Relaxed structures from a DFT study of interstitial Si in BN (F-43m)

They can include metastable forms and reference structures, such as a clean host or a free molecule. Learned potentials proposed many of the starting structures, and made any amorphous part.

A periodic cell (B64N64Si, charge +3, net moment 1 μB), relaxed in HSE06 with forces of up to 0.11 eV/Å left:
129
Lattice="-7.2194 0 7.2194 0 7.2194 7.2194 -7.2194 7.2194 0" pbc="T T T"
B -1.826 1.823 0.079
B -7.182 7.178 0.079
B -3.586 1.813 1.816
B -5.386 3.619 1.803
B -1.793 3.606 1.813
B -7.192 5.419 1.816
B -3.609 5.395 1.793
B -9.003 7.221 1.829
B -5.398 7.212 1.813
B -7.2 9.024 1.826
N -2.686 2.709 2.714
N -4.496 4.509 2.71
N -6.295 6.319 2.713
N -8.1 8.123 2.716
B -5.323 1.821 3.575
B -3.589 3.606 3.609
B -7.183 3.683 3.575
B -9.004 5.434 3.616
B -5.399 5.416 3.609
B -1.824 5.35 3.576
B -10.791 7.22 3.617
B -7.199 7.223 3.62
B -3.655 7.18 3.576
B -9.001 9.025 3.62
B -5.403 9.023 3.619
B -7.202 10.821 3.619
N -4.484 2.71 4.514
N -6.294 4.521 4.514
N -2.692 4.507 4.514
N -8.101 6.321 4.518
N -4.498 6.313 4.514
N -9.903 8.123 4.518
N -6.295 8.125 4.518
N -8.099 9.929 4.519
B -5.369 3.636 5.414
B -9.047 3.683 5.439
B -10.805 5.419 5.429
B -7.2 5.43 5.42
B -3.606 5.399 5.414
B -12.542 7.178 5.439
B -9.001 7.223 5.421
B -5.403 7.223 5.419
B -10.794 9.024 5.42
B -7.2 9.024 5.42
B -9.001 10.821 5.418
B -5.394 10.829 5.434
B -3.623 9.068 5.464
B -7.157 12.601 5.464
B -1.837 7.167 5.638
N -8.104 4.521 6.325
N -4.488 4.516 6.318
N -9.905 6.319 6.323
N -6.295 6.322 6.323
N -11.703 8.12 6.325
N -8.1 8.124 6.324
N -4.488 8.126 6.322
N -9.902 9.929 6.323
N -6.296 9.928 6.323
N -8.098 11.736 6.322
N -6.254 2.751 6.364
N -2.72 6.284 6.356
B -10.819 3.62 7.236
B -12.604 5.405 7.236
B -9.012 5.416 7.222
B -5.397 5.419 7.222
B -10.808 7.212 7.222
B -7.202 7.223 7.217
B -9.002 9.023 7.217
B -5.395 9.037 7.226
B -10.806 10.827 7.222
B -7.188 10.829 7.227
B -7.206 3.636 7.251
B -3.612 7.226 7.253
B -12.589 9.018 7.251
B -8.997 12.612 7.253
N -8.104 2.711 8.134
N -9.909 4.509 8.124
N -6.299 4.516 8.13
N -11.714 6.315 8.124
N -8.104 6.312 8.12
N -4.493 6.318 8.126
N -13.513 8.12 8.135
N -9.912 8.12 8.121
N -6.297 8.125 8.131
N -2.704 8.124 8.148
N -11.708 9.924 8.129
N -8.099 9.927 8.132
N -4.492 9.93 8.127
N -9.906 11.732 8.125
N -6.294 11.732 8.127
N -8.1 13.521 8.147
B -7.206 5.399 9.014
B -9.044 7.18 8.965
B -5.367 7.226 9.008
B -10.826 9.019 9.014
B -7.159 9.065 9
B -12.617 10.826 9.033
B -8.999 10.858 9.008
B -10.805 12.638 9.034
N -8.104 4.507 9.926
N -9.926 6.298 9.912
N -6.261 6.283 9.897
N -11.717 8.12 9.926
N -8.131 8.093 9.912
N -4.471 8.123 9.915
N -13.515 9.929 9.935
N -6.294 9.93 9.935
N -9.941 9.963 9.897
N -11.712 11.732 9.931
N -8.101 11.753 9.915
N -9.905 13.539 9.932
B -6.98 7.162 10.785
B -9.062 9.245 10.785
B -10.832 10.859 10.842
B -12.585 12.611 10.843
B -8.585 7.64 11.251
N -8.129 6.299 11.707
N -6.165 8.047 11.663
N -9.925 8.095 11.707
N -11.707 9.928 11.739
N -8.177 10.06 11.664
N -13.516 11.736 11.739
N -9.923 11.754 11.738
N -11.69 13.521 11.738
Si -7.237 8.986 12.601
N -9.904 9.931 13.545
N -11.711 11.732 13.545
N -13.513 13.539 13.545
N -8.175 8.05 13.672

A periodic cell (B64N64Si, charge +1, net moment 1 μB), relaxed in HSE06 with forces of up to 0.23 eV/Å left:
129
Lattice="-7.2194 0 7.2194 0 7.2194 7.2194 -7.2194 7.2194 0" pbc="T T T"
B -1.822 1.867 0.176
B -7.137 7.183 0.176
B -3.606 1.822 1.841
B -5.389 3.616 1.8
B -7.183 5.399 1.841
B -9.006 7.218 1.857
N -2.691 2.723 2.723
N -4.488 4.517 2.703
N -6.281 6.314 2.723
N -8.096 8.128 2.725
B -5.366 1.81 3.585
B -7.195 3.638 3.585
B -3.589 3.624 3.615
B -9.002 5.417 3.616
B -5.381 5.416 3.616
B -10.808 7.222 3.617
B -7.189 7.22 3.621
B -9.004 9.036 3.621
N -4.493 2.713 4.511
N -6.292 4.511 4.511
N -2.674 4.535 4.506
N -8.098 6.317 4.512
N -4.47 6.331 4.506
N -9.907 8.126 4.512
N -6.286 8.127 4.51
N -8.097 9.938 4.511
B -9.034 3.642 5.409
B -5.384 3.621 5.415
B -10.81 5.414 5.412
B -7.194 5.418 5.411
B -3.571 5.434 5.415
B -12.582 7.191 5.409
B -9.001 7.223 5.412
B -5.381 7.223 5.409
B -10.806 9.03 5.411
B -7.193 9.031 5.41
B -9.001 10.843 5.409
B -1.761 7.244 6.105
N -6.28 2.725 6.344
N -8.103 4.512 6.307
N -4.479 4.526 6.307
N -9.906 6.318 6.306
N -6.287 6.32 6.305
N -11.713 8.121 6.307
N -8.097 8.128 6.305
N -4.47 8.12 6.31
N -9.905 9.937 6.305
N -6.289 9.936 6.305
N -8.104 11.754 6.31
N -2.725 6.28 6.486
B -10.813 3.61 7.217
B -7.202 3.628 7.234
B -12.614 5.411 7.217
B -9.006 5.416 7.207
B -5.391 5.419 7.211
B -10.808 7.218 7.207
B -7.192 7.225 7.201
B -12.596 9.022 7.234
B -9 9.033 7.201
B -5.385 9.035 7.208
B -10.805 10.833 7.211
B -7.189 10.839 7.208
B -3.635 7.234 7.299
B -8.99 12.59 7.299
N -9.908 4.509 8.107
N -6.291 4.514 8.106
N -11.715 6.316 8.107
N -8.096 6.315 8.094
N -4.505 6.318 8.136
N -9.909 8.128 8.094
N -6.283 8.129 8.097
N -11.711 9.933 8.106
N -8.095 9.941 8.097
N -4.49 9.932 8.121
N -9.906 11.72 8.136
N -6.292 11.734 8.121
N -8.101 2.752 8.176
N -13.473 8.124 8.176
N -2.724 8.14 8.2
N -8.084 13.5 8.2
B -9.006 3.626 9.036
B -10.814 5.41 8.998
B -7.192 5.406 8.989
B -12.598 7.219 9.036
B -9.005 7.22 8.976
B -5.385 7.223 9.005
B -10.818 9.032 8.989
B -7.185 9.039 8.982
B -12.612 10.831 9.016
B -9.001 10.839 9.005
B -10.81 12.634 9.035
B -14.407 9.037 9.06
N -8.087 8.137 9.848
N -8.098 4.496 9.89
N -9.914 6.311 9.873
N -6.26 6.299 9.856
N -11.728 8.126 9.89
N -4.489 8.127 9.924
N -13.507 9.936 9.932
N -6.294 9.93 9.918
N -9.925 9.964 9.857
N -11.712 11.731 9.918
N -8.097 11.735 9.925
N -9.909 13.535 9.942
B -9 5.379 10.747
B -10.846 7.224 10.747
B -7.137 7.176 10.7
B -9.048 9.088 10.701
B -12.611 9.027 10.822
B -14.417 10.833 10.822
B -10.814 10.839 10.813
B -12.604 12.63 10.813
N -8.029 6.234 11.51
N -9.991 8.195 11.51
N -6.216 8.035 11.644
N -8.188 10.008 11.644
N -11.707 9.934 11.719
N -13.51 11.736 11.72
N -9.921 11.741 11.728
N -11.702 13.523 11.729
B -8.797 7.427 11.89
B -7.202 5.419 12.601
Si -7.34 8.884 12.613
B -10.805 9.022 12.601
B -12.61 10.833 12.623
N -9.89 9.906 13.537
N -11.713 11.731 13.529
N -13.537 13.553 13.537
N -8.095 8.128 13.979

A periodic cell (B64N64Si, charge -1, net moment 1 μB), relaxed in HSE06 with forces of up to 0.16 eV/Å left:
129
Lattice="-7.2194 0 7.2194 0 7.2194 7.2194 -7.2194 7.2194 0" pbc="T T T"
B -1.81 1.845 0.169
B -7.159 7.194 0.169
B -3.601 1.816 1.839
B -5.388 3.617 1.796
B -7.189 5.404 1.839
B -9.007 7.217 1.855
N -2.689 2.727 2.726
N -4.486 4.52 2.701
N -6.278 6.316 2.725
N -8.094 8.13 2.728
B -5.36 1.806 3.588
B -7.199 3.644 3.588
B -3.586 3.63 3.621
B -9.003 5.416 3.613
B -5.375 5.418 3.621
B -10.808 7.221 3.613
B -7.186 7.223 3.619
B -9.001 9.038 3.619
N -4.489 2.716 4.511
N -6.289 4.515 4.512
N -2.676 4.538 4.51
N -8.096 6.319 4.512
N -4.467 6.329 4.51
N -9.905 8.128 4.512
N -6.283 8.128 4.51
N -8.096 9.941 4.51
B -9.022 3.64 5.399
B -5.404 3.601 5.425
B -1.783 3.633 5.41
B -10.809 5.415 5.405
B -7.191 5.415 5.413
B -3.573 5.432 5.445
B -12.585 7.203 5.399
B -9 7.224 5.411
B -5.372 7.222 5.41
B -10.809 9.033 5.413
B -7.19 9.034 5.407
B -1.804 7.213 6.143
N -6.304 2.701 6.331
N -8.1 4.513 6.307
N -4.496 4.509 6.314
N -9.904 6.32 6.306
N -6.285 6.319 6.306
N -11.711 8.124 6.308
N -8.095 8.129 6.304
N -4.47 8.114 6.306
N -9.905 9.939 6.306
N -6.287 9.937 6.3
N -8.109 11.755 6.306
N -2.78 6.224 6.52
B -10.802 3.606 7.205
B -7.201 3.607 7.225
B -12.618 5.422 7.206
B -8.999 5.414 7.205
B -5.392 5.413 7.219
B -10.81 7.225 7.205
B -7.187 7.224 7.201
B -12.618 9.023 7.225
B -9.001 9.037 7.201
B -5.376 9.031 7.199
B -10.812 10.832 7.219
B -7.193 10.848 7.2
B -3.624 7.214 7.28
B -9.011 12.599 7.28
N -9.905 4.512 8.105
N -6.294 4.508 8.107
N -11.712 6.32 8.105
N -8.093 6.315 8.091
N -4.515 6.316 8.148
N -9.909 8.131 8.092
N -6.277 8.131 8.09
N -11.717 9.93 8.106
N -8.094 9.947 8.09
N -4.485 9.933 8.115
N -9.908 11.709 8.147
N -6.291 11.74 8.115
N -8.103 2.758 8.185
N -13.467 8.121 8.186
N -2.728 8.135 8.214
N -8.089 13.496 8.213
B -8.999 3.628 9.038
B -10.808 5.416 8.999
B -7.187 5.408 8.995
B -12.596 7.225 9.038
B -8.996 7.228 8.977
B -5.386 7.219 9.009
B -10.817 9.037 8.995
B -7.185 9.039 8.976
B -12.613 10.83 9.017
B -9.006 10.838 9.009
B -10.814 12.629 9.035
B -14.405 9.038 9.055
N -8.081 8.144 9.82
N -8.099 4.499 9.892
N -9.91 6.314 9.87
N -6.258 6.304 9.854
N -11.725 8.126 9.892
N -4.483 8.128 9.92
N -13.507 9.937 9.935
N -6.289 9.934 9.912
N -9.92 9.966 9.853
N -11.714 11.73 9.92
N -8.096 11.741 9.92
N -9.911 13.533 9.943
B -7.161 7.191 10.72
B -9.033 9.063 10.72
B -8.99 5.397 10.757
B -10.827 7.234 10.757
B -12.602 9.03 10.823
B -14.414 10.842 10.823
B -10.81 10.832 10.81
B -12.612 12.633 10.81
N -8.022 6.238 11.488
N -9.987 8.202 11.486
N -6.176 8.049 11.632
N -8.175 10.048 11.633
N -11.702 9.932 11.72
N -13.511 11.741 11.72
N -9.921 11.745 11.725
N -11.699 13.522 11.725
B -8.743 7.481 11.954
B -7.233 5.457 12.597
Si -7.444 8.78 12.554
B -10.766 8.989 12.598
B -12.607 10.836 12.615
N -9.88 9.91 13.532
N -11.709 11.735 13.524
N -13.534 13.563 13.531
N -8.099 8.124 14.03

A periodic cell (B64N64Si, charge -2), relaxed in HSE06 with forces of up to 0.18 eV/Å left:
129
Lattice="-7.2194 0 7.2194 0 7.2194 7.2194 -7.2194 7.2194 0" pbc="T T T"
B -1.8 3.586 1.79
B -7.228 8.991 1.813
N -2.696 2.688 2.683
N -4.519 4.508 2.682
N -6.327 6.34 2.712
N -8.071 8.14 2.743
B -3.597 3.602 3.584
B -5.431 5.418 3.591
B -7.237 7.241 3.602
B -3.621 7.213 3.597
B -8.99 8.992 3.58
B -5.431 9.006 3.615
B -7.214 10.814 3.603
B -7.221 3.575 3.674
B -9.076 5.386 3.693
B -10.83 7.216 3.651
N -4.493 2.717 4.496
N -6.305 4.511 4.52
N -2.697 4.511 4.476
N -8.129 6.311 4.534
N -4.521 6.307 4.49
N -9.914 8.132 4.521
N -6.315 8.111 4.526
N -8.118 9.924 4.503
B -5.368 0.014 5.373
B -7.2 1.841 5.373
B -5.386 3.627 5.412
B -1.778 3.63 5.387
B -7.22 5.412 5.418
B -3.583 5.426 5.382
B -9.023 7.22 5.418
B -5.417 7.21 5.408
B -10.799 9.044 5.409
B -7.22 9.018 5.406
B -3.616 9.003 5.415
B -5.422 10.816 5.411
N -2.688 6.387 6.155
N -8.032 11.745 6.168
N -6.291 2.728 6.299
N -8.123 4.5 6.319
N -4.485 4.522 6.32
N -9.929 6.313 6.321
N -6.317 6.308 6.317
N -11.702 8.142 6.299
N -8.123 8.122 6.32
N -4.521 8.1 6.301
N -6.322 9.908 6.302
N -9.909 9.952 6.322
B -1.51 5.694 6.876
B -7.056 0.193 7.038
B -7.213 3.596 7.217
B -9.025 5.405 7.216
B -5.406 5.405 7.223
B -10.828 7.225 7.212
B -7.217 7.217 7.215
B -3.583 7.178 7.187
B -12.607 9.046 7.216
B -9.026 9.037 7.22
B -5.411 9.009 7.204
B -1.79 8.989 7.207
B -7.233 10.839 7.173
B -3.612 10.809 7.214
B -10.857 10.801 7.264
N -7.895 13.838 7.748
N -6.281 11.683 8.044
N -8.119 2.687 8.11
N -9.928 4.502 8.111
N -6.317 4.498 8.119
N -11.736 6.316 8.106
N -8.121 6.311 8.114
N -4.522 6.29 8.121
N -9.93 8.121 8.119
N -6.317 8.12 8.113
N -2.724 8.072 8.071
N -13.474 8.182 8.086
N -11.756 9.896 8.125
N -8.14 9.934 8.121
N -4.503 9.902 8.108
B -9.251 12.512 8.188
N -10.181 11.484 8.37
B -2.013 6.806 8.764
Si -7.52 12.637 8.887
B -10.836 5.41 9.008
B -7.213 5.406 9.015
B -12.651 7.224 9.005
B -9.024 7.22 9.014
B -5.404 7.21 9.012
B -10.849 9.001 9.039
B -7.221 9.034 9.012
B -3.582 8.977 8.999
B -12.651 10.808 9.045
B -5.412 10.815 8.997
B -9.089 10.752 9.112
B -10.906 12.593 9.116
N -8.116 4.502 9.908
N -9.929 6.314 9.906
N -6.31 6.314 9.911
N -11.747 8.104 9.921
N -8.119 8.126 9.909
N -4.5 8.113 9.916
N -13.539 9.915 9.927
N -6.313 9.928 9.918
N -9.957 9.849 9.989
N -11.803 11.702 9.995
N -8.181 11.599 10.129
N -10.017 13.502 10.072
B -9.013 5.415 10.802
B -7.2 7.231 10.795
B -9.033 9.007 10.84
B -5.394 9.027 10.804
B -12.642 12.624 10.842
B -10.86 10.797 10.866
N -8.096 6.335 11.669
N -9.931 8.129 11.697
N -6.291 8.139 11.693
N -11.748 9.901 11.747
N -8.116 9.907 11.745
N -13.517 11.727 11.704
N -11.731 13.538 11.737
N -9.961 11.699 11.784
B -7.164 5.428 12.558
B -9.008 7.263 12.555
B -10.841 12.623 12.646
B -9.034 10.805 12.65
N -8.083 8.209 13.429
N -13.451 13.575 13.442
N -9.931 9.904 13.539
N -11.732 11.72 13.53
B -12.626 12.643 14.4

A periodic cell (B64N64Si, charge +4), relaxed in DD-RSH-CAM with forces of up to 0.11 eV/Å left:
129
Lattice="-7.2194 0 7.2194 0 7.2194 7.2194 -7.2194 7.2194 0" pbc="T T T"
B -3.602 3.619 0.016
B -5.386 5.403 0.017
B -1.824 1.82 0.066
B -7.185 7.181 0.066
B -3.584 1.81 1.817
B -5.386 3.619 1.8
B -1.791 3.596 1.814
B -7.194 5.421 1.817
B -3.64 5.365 1.762
B -9.001 7.223 1.829
B -5.409 7.215 1.814
B -7.201 9.024 1.828
N -2.685 2.71 2.715
N -4.486 4.519 2.714
N -6.295 6.32 2.715
N -8.099 8.125 2.718
B -5.336 1.818 3.577
B -3.587 3.597 3.611
B -7.187 3.669 3.577
B -1.78 5.262 3.618
B -9.002 5.434 3.619
B -5.408 5.418 3.611
B -10.791 7.223 3.619
B -7.202 7.225 3.622
B -3.742 7.224 3.618
B -8.999 9.022 3.622
B -5.414 9.035 3.628
B -7.189 10.81 3.628
N -4.487 2.712 4.516
N -6.293 4.518 4.516
N -2.686 4.5 4.523
N -8.099 6.323 4.52
N -4.505 6.319 4.523
N -9.901 8.125 4.519
N -6.296 8.128 4.522
N -8.096 9.928 4.523
Si -7.182 1.823 5.437
B -9.045 3.671 5.435
B -5.352 3.653 5.42
B -10.804 5.42 5.427
B -7.2 5.432 5.42
B -3.592 5.413 5.431
B -12.554 7.18 5.435
B -8.999 7.226 5.418
B -5.413 7.231 5.431
B -10.793 9.024 5.42
B -7.197 9.026 5.424
B -8.993 10.81 5.431
B -5.392 10.832 5.438
B -3.653 9.088 5.483
B -7.137 12.571 5.483
B -1.815 7.19 5.568
N -8.102 4.519 6.326
N -4.475 4.53 6.323
N -9.904 6.32 6.323
N -6.294 6.325 6.325
N -2.699 6.306 6.342
N -11.705 8.122 6.326
N -8.097 8.128 6.322
N -4.488 8.129 6.324
N -9.899 9.93 6.325
N -6.293 9.932 6.327
N -8.095 11.736 6.324
N -6.22 2.785 6.399
B -9.01 5.417 7.212
B -5.389 5.43 7.23
B -10.807 7.214 7.212
B -7.19 7.231 7.207
B -8.994 9.034 7.207
B -5.392 9.041 7.229
B -10.795 10.835 7.231
B -7.183 10.832 7.229
B -7.2 3.654 7.268
B -3.6 7.229 7.251
B -12.571 9.024 7.268
B -8.995 12.624 7.251
N -8.101 2.713 8.132
N -9.905 4.519 8.134
N -6.294 4.53 8.144
N -11.705 6.319 8.134
N -8.096 6.318 8.113
N -4.489 6.325 8.13
N -13.511 8.123 8.132
N -9.906 8.128 8.113
N -6.295 8.129 8.131
N -2.697 8.127 8.143
N -11.694 9.929 8.143
N -8.096 9.929 8.131
N -4.49 9.933 8.13
N -9.899 11.736 8.13
N -6.291 11.735 8.13
N -8.097 13.528 8.144
B -9.004 7.221 8.877
B -7.189 5.413 9.028
B -5.369 7.228 9.02
B -10.812 9.035 9.028
B -7.139 9.086 8.97
B -12.609 10.835 9.045
B -8.996 10.855 9.02
B -10.8 12.643 9.039
N -8.094 4.5 9.931
N -6.276 6.304 9.919
N -11.725 8.13 9.931
N -4.474 8.127 9.922
N -13.513 9.93 9.938
N -9.92 9.948 9.919
N -6.293 9.931 9.929
N -11.708 11.736 9.938
N -8.097 11.75 9.922
N -9.902 13.542 9.935
N -9.879 6.346 9.96
N -8.13 8.094 9.962
B -9.011 7.213 10.824
B -7.05 7.186 10.805
B -9.038 9.174 10.806
B -10.82 10.857 10.845
B -12.587 12.623 10.845
N -8.129 6.346 11.71
N -9.878 8.096 11.71
N -6.212 8.06 11.676
N -11.708 9.93 11.742
N -8.164 10.013 11.677
N -13.514 11.735 11.742
N -9.916 11.751 11.741
N -11.693 13.528 11.741
N -9.909 9.931 13.545
N -11.709 11.734 13.548
N -13.513 13.534 13.545
N -8.161 8.063 13.625

A periodic cell (B64N64Si, charge +3, net moment 1 μB), relaxed in DD-RSH-CAM with forces of up to 0.12 eV/Å left:
129
Lattice="-7.2194 0 7.2194 0 7.2194 7.2194 -7.2194 7.2194 0" pbc="T T T"
B -1.827 1.823 0.08
B -7.182 7.178 0.079
B -3.586 1.813 1.816
B -5.385 3.619 1.803
B -1.793 3.606 1.813
B -7.192 5.419 1.816
B -3.61 5.395 1.793
B -9.003 7.221 1.83
B -5.398 7.212 1.813
B -7.201 9.024 1.826
N -2.686 2.709 2.714
N -4.496 4.509 2.709
N -6.295 6.319 2.713
N -8.1 8.123 2.716
B -5.322 1.821 3.575
B -3.589 3.606 3.609
B -7.184 3.683 3.575
B -9.004 5.434 3.617
B -5.399 5.416 3.609
B -1.825 5.35 3.575
B -10.79 7.22 3.617
B -7.199 7.223 3.62
B -3.655 7.18 3.576
B -9.001 9.025 3.62
B -5.403 9.023 3.619
B -7.202 10.821 3.619
N -4.484 2.71 4.514
N -6.295 4.521 4.514
N -2.692 4.507 4.514
N -8.101 6.321 4.518
N -4.498 6.313 4.514
N -9.903 8.123 4.518
N -6.295 8.125 4.518
N -8.099 9.929 4.519
B -5.369 3.635 5.414
B -9.047 3.684 5.439
B -10.805 5.419 5.429
B -7.2 5.43 5.42
B -3.606 5.399 5.414
B -12.541 7.178 5.439
B -9.001 7.223 5.421
B -5.403 7.223 5.418
B -10.794 9.024 5.42
B -7.2 9.024 5.421
B -9.001 10.821 5.418
B -5.394 10.829 5.435
B -3.624 9.069 5.465
B -7.155 12.6 5.465
B -1.837 7.167 5.64
N -8.105 4.521 6.324
N -4.489 4.516 6.318
N -9.905 6.319 6.323
N -6.295 6.322 6.323
N -11.703 8.119 6.324
N -8.1 8.124 6.324
N -4.488 8.126 6.322
N -9.902 9.929 6.323
N -6.296 9.929 6.323
N -8.098 11.736 6.322
N -6.256 2.749 6.363
N -2.72 6.285 6.356
B -10.819 3.62 7.237
B -12.604 5.405 7.237
B -9.013 5.416 7.222
B -5.397 5.419 7.222
B -10.808 7.212 7.222
B -7.202 7.223 7.217
B -9.002 9.022 7.217
B -5.395 9.037 7.227
B -10.806 10.827 7.222
B -7.187 10.829 7.227
B -7.206 3.636 7.251
B -3.612 7.226 7.254
B -12.589 9.017 7.25
B -8.997 12.612 7.254
N -8.104 2.711 8.134
N -9.91 4.509 8.124
N -6.3 4.516 8.129
N -11.714 6.314 8.124
N -8.105 6.312 8.12
N -4.493 6.319 8.126
N -13.513 8.12 8.135
N -9.912 8.12 8.121
N -6.297 8.125 8.131
N -2.704 8.124 8.148
N -11.709 9.924 8.129
N -8.099 9.927 8.132
N -4.492 9.93 8.127
N -9.906 11.732 8.125
N -6.294 11.732 8.127
N -8.1 13.521 8.147
B -7.206 5.399 9.014
B -9.044 7.179 8.965
B -5.366 7.226 9.008
B -10.826 9.019 9.014
B -7.157 9.066 8.999
B -12.617 10.826 9.034
B -8.999 10.858 9.008
B -10.805 12.638 9.034
N -8.104 4.507 9.926
N -9.927 6.298 9.911
N -6.26 6.283 9.898
N -11.717 8.12 9.926
N -8.132 8.092 9.914
N -4.471 8.124 9.915
N -13.515 9.928 9.935
N -6.294 9.931 9.935
N -9.941 9.964 9.897
N -11.713 11.732 9.931
N -8.101 11.753 9.915
N -9.905 13.539 9.932
B -6.978 7.161 10.784
B -9.062 9.248 10.784
B -10.833 10.859 10.842
B -12.585 12.611 10.843
B -8.586 7.639 11.25
N -8.13 6.301 11.706
N -6.166 8.048 11.663
N -9.923 8.094 11.706
N -11.707 9.928 11.739
N -8.176 10.059 11.664
N -13.516 11.736 11.739
N -9.923 11.754 11.738
N -11.69 13.521 11.739
Si -7.239 8.985 12.599
N -9.904 9.931 13.545
N -11.711 11.732 13.545
N -13.512 13.539 13.546
N -8.175 8.05 13.671

A periodic cell (B64N64Si, charge +1, net moment 1 μB), relaxed in DD-RSH-CAM with forces of up to 0.31 eV/Å left:
129
Lattice="-7.2194 0 7.2194 0 7.2194 7.2194 -7.2194 7.2194 0" pbc="T T T"
B -1.82 1.866 0.176
B -7.139 7.184 0.176
B -3.606 1.822 1.841
B -5.388 3.616 1.8
B -7.183 5.399 1.841
B -9.006 7.218 1.858
N -2.691 2.723 2.723
N -4.488 4.517 2.702
N -6.281 6.314 2.723
N -8.096 8.128 2.725
B -5.366 1.81 3.584
B -7.195 3.639 3.584
B -3.589 3.625 3.615
B -9.002 5.417 3.616
B -5.381 5.416 3.615
B -10.807 7.222 3.617
B -7.188 7.22 3.622
B -9.004 9.036 3.621
N -4.493 2.713 4.51
N -6.292 4.511 4.511
N -2.673 4.536 4.506
N -8.098 6.317 4.512
N -4.469 6.332 4.506
N -9.907 8.127 4.512
N -6.286 8.127 4.51
N -8.097 9.938 4.511
B -9.034 3.642 5.409
B -5.383 3.622 5.415
B -10.81 5.414 5.412
B -7.194 5.418 5.411
B -3.571 5.434 5.415
B -12.582 7.191 5.409
B -9.001 7.223 5.412
B -5.381 7.223 5.409
B -10.806 9.03 5.411
B -7.193 9.031 5.41
B -9.001 10.843 5.409
B -1.764 7.241 6.109
N -6.28 2.725 6.344
N -8.103 4.512 6.307
N -4.479 4.526 6.308
N -9.906 6.318 6.306
N -6.287 6.32 6.305
N -11.712 8.121 6.307
N -8.096 8.128 6.305
N -4.47 8.119 6.31
N -9.905 9.937 6.305
N -6.289 9.936 6.305
N -8.105 11.754 6.31
N -2.726 6.28 6.491
B -10.813 3.61 7.217
B -7.202 3.629 7.235
B -12.614 5.411 7.217
B -9.006 5.416 7.207
B -5.391 5.419 7.211
B -10.808 7.218 7.207
B -7.191 7.225 7.201
B -12.596 9.022 7.235
B -9 9.033 7.201
B -5.385 9.035 7.208
B -10.805 10.833 7.211
B -7.189 10.839 7.208
B -3.635 7.233 7.301
B -8.991 12.589 7.301
N -9.908 4.509 8.107
N -6.291 4.514 8.106
N -11.715 6.316 8.107
N -8.096 6.316 8.093
N -4.505 6.319 8.137
N -9.909 8.128 8.094
N -6.283 8.13 8.097
N -11.71 9.933 8.106
N -8.095 9.941 8.097
N -4.49 9.932 8.12
N -9.905 11.719 8.137
N -6.292 11.734 8.121
N -8.101 2.751 8.175
N -13.474 8.123 8.176
N -2.724 8.14 8.2
N -8.083 13.5 8.2
B -9.005 3.625 9.036
B -10.813 5.411 8.998
B -7.192 5.407 8.989
B -12.599 7.22 9.036
B -9.005 7.22 8.975
B -5.386 7.223 9.006
B -10.818 9.032 8.989
B -7.185 9.039 8.983
B -12.612 10.831 9.016
B -9.002 10.839 9.006
B -10.81 12.634 9.035
B -14.407 9.037 9.06
N -8.087 8.137 9.848
N -8.099 4.496 9.889
N -9.914 6.311 9.872
N -6.26 6.3 9.857
N -11.728 8.125 9.889
N -4.489 8.128 9.924
N -13.508 9.936 9.931
N -6.294 9.93 9.917
N -9.924 9.964 9.857
N -11.713 11.731 9.919
N -8.097 11.735 9.924
N -9.909 13.535 9.942
B -8.999 5.379 10.746
B -10.845 7.226 10.746
B -7.137 7.176 10.699
B -9.049 9.088 10.7
B -12.611 9.026 10.822
B -14.417 10.833 10.822
B -10.813 10.84 10.813
B -12.604 12.63 10.813
N -8.029 6.236 11.507
N -9.989 8.195 11.506
N -6.218 8.036 11.644
N -8.188 10.007 11.645
N -11.707 9.933 11.719
N -13.511 11.736 11.719
N -9.921 11.742 11.728
N -11.702 13.523 11.729
B -8.804 7.42 11.892
B -7.203 5.419 12.6
Si -7.337 8.887 12.613
B -10.805 9.022 12.6
B -12.61 10.833 12.623
N -9.889 9.906 13.537
N -11.713 11.731 13.529
N -13.537 13.554 13.537
N -8.096 8.127 13.975
